[PBEsol] ordered AlP₀.₅As₀.₅ [P3m1]: stiffness matrix element C33 = 153.6 GPa, stiffness matrix element C44 = 37.43 GPa, Voigt-Reuss-Hill Poisson ratio ν_VRH = 0.272, empirically estimated Vickers hardness = 6.432 GPa, polycrystalline longitudinal elastic wave velocity vl = 6.657 km s⁻¹, transverse elastic wave velocity in the polycrystal = 3.725 km s⁻¹
[PBEsol] HfZr2TiN4 [F222]: atomic volume = 11.1 A^3/atom
[PET-OMat-S (machine-learned potential)] AgCu₂Sn [F-43m]: atomic volume = 16.4 A^3/atom
[revPBE+D3(BJ)] CuGe2N3 [Cmc21], -2.4% biaxial strain in the (001) plane, other dimensions held: electronic density of states near the Fermi level (within about 0.4 eV) = 0.031 states/eV per atom
[PBE] Ba₂CaWO₆ [I4/m], (110) biaxial strain, ε = -1.2%: calculated minimum direct band gap = 2.852 eV [lab value: unstrained Ba2CaWO6 (I4/m): band gap 3.6 eV (powder, diffuse reflectance)]
[SevenNet-0 (machine-learned potential)] In₃Ga₂Al₃N₈ [P3m1], +1.2% [11-20] uniaxial strain: total energy per atom referenced to zero strain = 1.151 meV/atom, uniaxial stress (tension positive) = 2.382 GPa
[r²SCAN+rVV10] CrSbCl [P3m1] (remark: not the ground state): net magnetic moment μ = 1.25 μB per atom
[PBEsol] WO3 [Pm-3m], +2.4% uniaxial strain along [111]: atomic volume = 13.9 A^3/atom [lab value: unstrained WO3 (P21/c): volume 13.24 Å³/atom (diffraction)]
[r2SCAN] Hf₃Nb₂O₁₀ [I4/mmm], (001) biaxial strain, ε = +2.4% (remark: doubtful: two programs disagree under PBEsol): total energy per atom referenced to zero strain = 22.82 meV/atom
[LDA] ordered Ba₀.₇₅Sr₀.₂₅Te [Pm-3m], +1% [110] uniaxial strain: electron effective mass = 0.29 m0
[PBE] Ti₃Ta₂Pt₄Cu [P4mm]: E_form = -0.64 eV/atom
[PBEsol] TiC [P63/mmc]: E_form = -0.33 eV/atom [lab value: TiC (Fm-3m): formation enthalpy -184.1 kJ/mol (298.15 K, oxygen bomb calorimetry)]